First-principles data

Formula, Space group, System, Theory, Volume per atom [Å³/atom], expt.
Ti3HfO8, No. 8, +2% biaxial strain in the (001) plane, DFT-PBEsol, 12, -
VCr7, I4/mmm, -, DFT-r2SCAN, 12, -
fluorite-type Sn2Pt, -, -1.5% biaxial strain in the (111) plane, optB88-vdW, 23, unstrained Sn2Pt (Fm-3m): volume = 22.19 Å³/atom (diffraction)
AgCuAs2O4, No. 1, -, DFT-HSE06, 17, -
Tl2NiNaF6, No. 139, -, DFT-r2SCAN, 15, -
CaAl2, R-3m, -, WC, 24, CaAl2 (Fd-3m): volume = 21.49 Å³/atom (diffraction)
V6CrGe, Pm-3, +1.2% uniaxial strain along [001], DFT-PBEsol, 13, -
C2H3P5O2, P212121, -, DFT (LDA), 14, -
Hg2Cd3S4Te, R3m, +1.5% biaxial strain in the (10-10) plane, Stillinger-Weber (force field), 27, -
InSbSeTe2, R-3m, R-3m order with 33% unlike pairs, rev-vdW-DF2, 30, -
GST-124 (GeSb2Te4), No. 160, -, BEEF-vdW, 34, -
Pt2SnS4Se2, No. 156, +0.75% biaxial strain in the (0001) plane, r2SCAN+D3(BJ), 21, -
C2H6Br5SeTa, Cmc21, -, PET-OMAD-S+D3(BJ) (machine-learned potential), 18, -
1T-hafnium(IV) telluride, -, +0.8% uniaxial strain along [11-20], DFT (LDA), 28, -
AlHgCsP2, No. 12, -, DFT-PBEsol, 28, -
SnGePb4, No. 164, -, PET-OMAD-S (machine-learned potential), 37, -
BaPb, P63/mmc, -, DFT-r2SCAN, 46, -
AlIn4AgSe8, No. 111, -, MACE-MPA-0+D3(BJ) (machine-learned potential), 28, -
Ru2SrO6, No. 162, -, LAK, 14, -
fcc argon, No. 225, -, DFT (LDA), 30, -
hcp vanadium metal, -, -, DFT-PBEsol, 13, V (Im-3m): volume = 13.78 Å³/atom (diffraction)
wolframite indium orthoniobate, -, -0.8% uniaxial strain along [100], MACE-MPA-0 (machine-learned potential), 13, unstrained InNbO4 (P2/c): volume = 11.96 Å³/atom (diffraction)
AuCrZr2, No. 123, -, DFT-r2SCAN, 18, -
spinel trigermanium tetranitride, -, -, DFT-r2SCAN, 10, -
TlSiP, No. 160, -, OFR2, 24, -
Ti5Te4, No. 87, at 1.5 GPa, DFT-PBEsol, 20, Ti5Te4 (I4/m) at ambient pressure: volume = 21.65 Å³/atom (diffraction)
CdZnTiSe4, I-4, -, DFT-PBEsol, 25, -
Al5InAs3P3, No. 156, at 3 GPa, PBEsol+D3(BJ), 21, -
ZnMgSSe, No. 6, +1.6% biaxial strain in the (001) plane, DFT-PBEsol, 23, -
Au3CuNi2Pt6Ir4, No. 1, at 3 GPa, DFT-PBEsol, 14, -
Al3Cu8CoTi4, No. 123, at 8 GPa, DFT-PBEsol, 12, -
BiPbAg4, No. 216, -, DFT-r2SCAN, 22, -